Computed values

At the N12 level, Mg2Cd4TeSSe4 (space group C2/m) (under biaxial strain of -1.5% in the (001) plane) shows a lowest zone-center optical phonon frequency (negative if imaginary) of -49.75 1/cm.
According to WC, Hf3Zn2In (space group P4/mmm) (uniaxially strained by +1% along [001], zero transverse strain) has a DOS near E_F (about ±0.2 eV) of 0.758 states/eV per atom.
According to DFT (PBEsol), GeSn9 (space group R3m) has a cell volume per atom of 33.7 Å3/atom.
At the SevenNet-0+D3(BJ) (machine-learned potential) level, NaPdO6Br (space group P312) shows a Hill shear modulus of 24.60 GPa, a VRH Young's modulus of 63.31 GPa, an elastic stiffness coefficient c11 of 153.6 GPa, an elastic stiffness coefficient c12 of 80.82 GPa, an elastic stiffness coefficient c13 of 14.17 GPa and an elastic stiffness coefficient c33 of 41.70 GPa.
At the r2SCAN meta-GGA level, SrPb2SnTe4 (space group P4/mmm) shows a lowest zone-center optical phonon frequency (negative if imaginary) of -50.13 1/cm.
According to r2SCAN meta-GGA, Rh4IrAl5 (space group P4/mmm) has a phonon resistivity ρ_ph perpendicular to c at T = 300 K of 5.134 uOhm cm, a c-axis resistivity due to electron-phonon scattering at 300 K of 5.608 uOhm cm, an e-ph coupling constant of 0.127 and an electron mean free path at 300 K of 56.84 nm.
At the HSE06 hybrid DFT level, Mg2Zn3CdS2Se4 (space group P1) (under biaxial strain of -3% in the (100) plane) shows a cell volume per atom of 23.0 Å3/atom.
According to WC, SnSi3 (space group Pmmn) (uniaxially strained by -4.5% along [010], zero transverse strain) (remark: doubtful: the gap is so narrow that the bands may be crossed or inverted) has a theoretical energy gap of 0.06 eV.
At the HISS level, Ca2Cu2SiGe (space group P-6m2) (remark: doubtful: it relaxed to a cell whose proportions differ from the given one's by over 8%) shows a DOS near E_F (about ±0.2 eV) of 0.577 states/eV per atom.
At the PET-OMAD-S (machine-learned potential) level, B-type Sc2O3 ([001] axis strained uniaxially by +0.75%) shows a cell volume per atom of 11.0 Å3/atom. In the lab, unstrained Sc2O3 (Ia-3) shows a volume of 11.89 Å³/atom (296 K, diffraction).
According to WC, YScZnIn (space group F-43m) (in the YScAgIn lattice) has a DOS near E_F (about ±0.2 eV) of 0.800 states/eV per atom and an average Fermi velocity of 2.866 10⁵ m/s.
According to PET-OMat-S (machine-learned potential), MgYAuCu (space group F-43m) has a lowest zone-center optical phonon frequency (negative if imaginary) of 60.25 1/cm.